DFT results

GGA-PBEsol gives monoclinic SiGeN₂O (#4) an atomic volume of 12.9 Å^3/atom. GGA-PBE predicts that orthorhombic AlGaPAs (#24) has an atomic volume of 22.2 Å^3/atom. When ScRu (Pm-3m) is measured, the volume is 16.43 Å³/atom (diffraction). SevenNet-l3i5 (machine-learned potential) predicts that B2 ScRu (#221) has an atomic volume of 16.6 Å^3/atom. GGA-PBEsol predicts that monoclinic Sc₃Al₂N₅ (#12) has an atomic volume of 10.1 Å^3/atom. GGA-PBE predicts that trigonal NbMoW (#164) has an atomic volume of 16.5 Å^3/atom. GGA-PBEsol gives rhombohedral ScAl₃Ga₄O₁₂ (#146) an atomic volume of 9.5 Å^3/atom. r2SCAN meta-GGA gives hexagonal Au₂InGa₂ (#194) an atomic volume of 20.2 Å^3/atom. GGA-PBE gives tetragonal K₂TaNbO₆ (#123) an atomic volume of 13.0 Å^3/atom. PET-OMat-S (machine-learned potential) gives tetragonal InPbTe₂ (#123) an atomic volume of 33.5 Å^3/atom. GGA-PBEsol gives orthorhombic Ni₅CuAl₆ (#65) an atomic volume of 11.9 Å^3/atom. GFN1-xTB (tight binding) gives monoclinic Ga₂AlPAs₂ (#5) an atomic volume of 22.7 Å^3/atom. optB88-vdW predicts that SnPtSe4 (C2/c) has an atomic volume of 24.9 Å^3/atom.